We ran r2SCAN on a Cd2ZnS2Te(010) slab in No. 44 (4.2 Å slab) and found that its E_vac − E_CBM is 3.42 eV.
When a Pt3In2Sb(010) slab in No. 63 (3.5 Å slab) is calculated with PBEsol, the γ_surf is 0.88 J m-2.
We ran LDA on a neutral sulfur vacancy defect (site 4 of 4) in Mg3Pb4S7 in No. 166 (vs. pure elements, 42 atoms/cell) (remark: doubtful: it includes the strain energy of another functional's geometry) and found that its energy of formation is 3.53 eV.
When a Mg3AuAg2(101) slab in No. 123 (9.3 Å slab) is calculated with r²SCAN+rVV10, the average DOS within approximately ±0.2 eV of the Fermi level is 0.346 states/eV per atom.
We ran LDA on arsenic on the nickel site (site 2 of 2) in La438 in No. 139 (sublattice concentration 1/6) and found that its average DOS within approximately ±0.4 eV of the Fermi level is 0.398 states/eV per atom, its spin polarization near E_F is -15.58 %, its net spin magnetization integrated over the cell is 1.293 μB and its largest local magnetic moment (spin contribution) is 0.466 μB.
When Hf6TiMnPd4 in No. 107 is calculated with SOGGA (remark: not the ground state), the net magnetic moment μ is 0.22 Bohr magnetons per atom.
When La2Ir2Al2Ga in No. 12 is calculated with r2SCAN, the mean nearest-neighbour (NN) distance of aluminum for a coordination number of 6 is 2.692 Å and the mean nearest-neighbour (NN) distance of gallium for a coordination number of 6 is 2.673 Å.
When Pt6Ag2Zn in No. 69 is calculated with MACE-MPA-0 (machine-learned potential), the bulk modulus B is 176 GPa.
We ran SevenNet-l3i5 (machine-learned potential) on Cr substituting for Mo (site 1 of 2) in delta-MoN in P63mc (1 in 16) and found that its ΔE_sub is -0.01 eV.
When silver on the sodium site in NaH3PNO3 in No. 173 (sublattice concentration 1/6) is calculated with evGW@r²SCAN, the calculated widest band gap in the vicinity of the Fermi level is 7.747 eV and the calculated electronic gap between occupied and empty levels is 7.747 eV.
We ran PBEsol on Ir2Rh7 in No. 162 and found that its lowest Γ-point phonon frequency excluding acoustic modes (imaginary reported as negative) is 112.7 1/cm.
We ran HSE06+D3(BJ) on GeS2 in P42/nmc and found that its hole effective mass (harmonic mean over directions) is 1.104 m_e.
We ran HSE06 on P substituting for Ga (6-fold site) in Ca2Ga2O5 in Ima2 (1 in 8) and found that its a-axis length is 14.46 Å, its unit-cell edge length b is 5.669 Å, its c is 5.460 Å, its average bond length at the dopant site (6 nearest neighbors) is 2.160 Å and its volume change per atom is 2.686 %.
We ran LDA on the (101) surface of SnGe2 in I41/amd (8.2 Å film, hydrogen-capped) and found that its IP is 4.51 eV.
We ran MS0 on arsenic on the phosphorus site in a sheet of NaAlP2Se6 (As doping level: 25%) and found that its IP is 6.45 eV.
We ran r2SCAN on an Y6GaAs2(10-10) slab in No. 189 (20.3 Å slab) and found that its nearest-neighbor distance averaged over all atoms is 2.975 Å, its slab thickness between the outermost nuclei is 18.67 Å and its smallest interatomic separation is 2.845 Å.
We ran r2SCAN on platinum on the indium site in Pd3In in No. 221 (Pt doping level: 25%) and found that its a-axis length is 3.981 Å, its average bond length at the dopant site (12 nearest neighbors) is 2.797 Å and its volume change per atom is -1.802 %.
When the (100) surface of AgSbS in Pnma (18.5 Å film) is calculated with rev-vdW-DF2, the IP is 4.85 eV.
We ran HISS on a neutral nickel antisite on the bismuth site in Ni2In2Bi in No. 156 (periodic cell with 30 atoms) and found that its average DOS within approximately ±0.4 eV of the Fermi level is 0.337 states/eV per atom.
As measured, HgCN2 (P21/c) has a volume of 15.25 Å³/atom (diffraction). When mercury(II) cyanamide in No. 12 is calculated with PET-OMat-S (machine-learned potential), the cell volume per atom is 14.8 Å³/atom.
We ran PBEsol on a neutral Sc vacancy (next to 1 As, 2 Se and 3 Te) in Sc6As2Te3Se in C2/m (36-atom cell, from the pure elements) and found that its energy of formation is 1.38 eV.
We ran HSE06 on Ba3Zr2PbO9 in No. 164 and found that its formation energy per atom is -2.90 eV atom⁻¹.
When a neutral lanthanum antisite on the aluminum site in LaPd4ZnAl2 in No. 166 (vs. pure elements, 32 atoms/cell) is calculated with HSE06 (remark: doubtful: it includes the strain energy of another functional's geometry), the energy of formation is 1.12 eV.
When YSc4N5 in No. 12 is calculated with PBE0, the calculated widest band gap in the vicinity of the Fermi level is 1.672 eV and the calculated electronic gap between occupied and empty levels is 1.672 eV.